Simulation summary

compound  symmetry  system  functional  remark  result  expt.
WAlO4  Cmmm  -2% biaxial strain in the (001) plane  r²SCAN  -  lattice constant a 6.206 Å; lattice constant b 6.503 Å; lattice constant c 2.869 Å; density 7.882 g/cm³; mean distance to the nearest neighbour 1.867 Å; shortest distance from Al to its first shell of neighbours 1.855 Å  unstrained WAlO4 (C2/m): density = 7.69 g/cm³ (single crystal)
Mg4Bi2O  I4/mmm, tetragonal  -  r²SCAN  -  volume 20 Å³/atom  -
Mn5Si  Cmmm, orthorhombic  -  vdW-DF-cx  -  net moment 0.5 μB/atom  -
fluorite CaF2  -  [110] axis strained uniaxially by +2%  HSE06+BSE  -  binding energy of the lowest direct exciton 1.316 eV; energy of the lowest bright exciton 8.293 eV; refractive index at 589 nm with excitons 1.572  unstrained CaF2 (Fm-3m): exciton binding energy = 1 eV (single crystal, from exciton peak to conduction band bottom, spectra accuracy about 0.6 eV, X-ray emission/quantum yield spectra); unstrained CaF2 (fluorite, Fm-3m): refractive index = 1.43 (at 1000 nm)
CdHg2Se3  P3m1, trigonal  -  GGA-PBEsol  -  lowest optical phonon at the zone centre (negative if imaginary) 21.07 cm⁻¹  -
Cr2Ta2C3  C2/m, monoclinic  -  optB86b-vdW  doubtful: it includes the strain energy of another functional's geometry  energy of formation -0.5 eV/atom  -
AcZn2VN4  I-42m, tetragonal  [001] axis strained uniaxially by -1%  GGA-PBEsol  without LO-TO splitting  top optical phonon 777 cm-1  -
FeNi2Ag  R-3m, rhombohedral  -  HSE  -  net moment 1.2 μB/atom  -
BaWS4  I4_1/a, tetragonal  -  GGA-PBEsol  -  mean electron mass 1.29 m_e  -
ZrAl3-type Pd3In  I4/mmm, tetragonal  (100) plane strained biaxially by +2%  HSE  -  lowest optical phonon at the zone centre (negative if imaginary) 86.99 cm⁻¹  -
RuPt2AuAl2  P-4m2, tetragonal  -  PBEsol+DMFT  -  largest lasting moment of a d shell in the paramagnet 0.641 μB; largest instantaneous moment of a d shell 1.719 μB; mass enhancement of the quasiparticles 1.490  -
CrTiSi3C5  P3m1  -  DFT-LDA  -  volume 11 Å³/atom  -
HPbSeCl  C2/m, monoclinic  -  r2SCAN+rVV10  -  mean distance from Cl to its 3 nearest neighbours 2.873 Å  -
RhPt2Zn  P4/mmm  -  DFT-LDA  -  volume 14 Å³/atom  -
cubic Hf3N4  I-43d  -3% uniaxial strain along [110]  r²SCAN  -  calculated smallest direct gap 1.280 eV  unstrained Hf3N4 (I-43d): band gap = 2.05 eV (soft X-ray absorption and emission spectroscopy)
ordered AlP0.2As0.8  R3m, rhombohedral  -  GGA-PBEsol  -  transverse speed of sound in a polycrystal 3.432 km/s; elastic Debye temperature 403.7 K  -